Computed values

Experiment gives unstrained GdBi2O4Cl (P4/mmm) a band gap of 2.34 eV (powder, diffuse reflectance). GdBi2O4Cl (P4/mmm, No. 123) (biaxially strained by -2% in the (001) plane) was studied in GGA-PBEsol, where its computed band-gap energy equals 0.94 eV. Nb3GaN (Cmcm, No. 63) (biaxially strained by +0.8% in the (001) plane) was studied in HSE, where its cell volume per atom equals 14.5 Å³ per atom. Pt7Pb (Fm-3m, No. 225) was studied in r²SCAN, where its crystal density equals 20.11 g/cm^3, its average nearest-neighbour interatomic distance equals 2.842 Å, its unit cell dimension a equals 8.039 Å and its average distance from the Pb site to its 12 nearest neighbors equals 2.842 Å. Within r²SCAN+rVV10, Hf3SnSe7Te (P3m1, No. 156) (biaxially strained by +1.6% in the (0001) plane) is found to have a unit cell dimension a of 3.855 Å, a c-axis lattice parameter of 25.09 Å, a crystal density of 6.863 g/cm^3, an average nearest-neighbour interatomic distance of 2.713 Å, a minimum first-shell coordination distance d_min of Se of 2.688 Å and a longest Se bond length in the first coordination shell of 2.725 Å. Within HSE, monoclinic AlNbO4 (remark: doubtful) is found to have an effective mass of electrons of 1.27 m_0. Pd4AuNiSn4 (Pm, No. 6) was studied in r²SCAN+rVV10, where its ΔHf equals -0.34 eV/atom. ordered Ta0.5Nb0.5As (Imm2, No. 44) (biaxially strained by -1.2% in the (001) plane) was studied in GGA-PBEsol, where its strain energy equals 5.235 meV atom⁻¹ and its mean in-plane stress σ∥ (positive = tensile) equals -3.949 GPa. SnMn4Se2Te3 (I-4m2, No. 119) was studied in HSE, where its net magnetic moment μ equals 2.00 μB/atom. As measured, LaZrNO2 (Pnma) has a band gap of 2.8 eV. Within HSE06@PBE, LaZrNO2 (Pmma, No. 51) is found to have a computed band-gap energy of 2.54 eV. Ag5Pd3Al (Imm2, No. 44) (biaxially strained by +2.4% in the (010) plane) was studied in r²SCAN, where its cell volume per atom equals 16.5 Å³ per atom. Within PBEsol+D3(BJ), CClN (Pmmn) (at 4.5 GPa) is found to have a lowest q = 0 optical phonon frequency ν_opt (minus sign if imaginary) of 106.7 cm⁻¹. Within r²SCAN, Sc2Zn (I4/mmm, No. 139) is found to have a reflectance R at λ = 589 nm of 50.01 %, an index of refraction n for 589 nm light of 2.181, a k (589 nm) of 2.708, an index of refraction n for 193 nm light of 1.348 and a k (193 nm) of 2.282. Within r²SCAN, Co5Al6 (Immm, No. 71) is found to have a unit cell dimension a of 4.002 Å, a unit cell dimension b of 5.564 Å, a c-axis lattice parameter of 11.98 Å, a crystal density of 5.682 g/cm^3, an average nearest-neighbour interatomic distance of 2.425 Å and a minimum first-shell coordination distance d_min of Al of 2.418 Å. Sr2Cd3ZnGa4 (P-4m2) was studied in GGA-PBEsol, where its crystal density equals 6.385 g/cm^3, its average nearest-neighbour interatomic distance equals 2.805 Å, its unit cell dimension a equals 4.408 Å, its c-axis lattice parameter equals 11.47 Å and its mean first-shell distance at the Cd site equals 2.696 Å. PtNi2 (P-3m1) was studied in LDA (VWN), where its electronic DOS in a window of about ±0.2 eV centered on the Fermi energy equals 1.636 states/eV per atom, its Fermi-surface average of vF equals 2.796 10⁵ m/s, its spin polarisation of the electronic states near the Fermi level equals -72.83 % and its maximum site-projected spin moment equals 0.709 Bohr magnetons. A nanosheet of ScGeBiTe4 was studied in LDA, where its harmonic mean of the directional hole effective masses equals 0.420 m_0.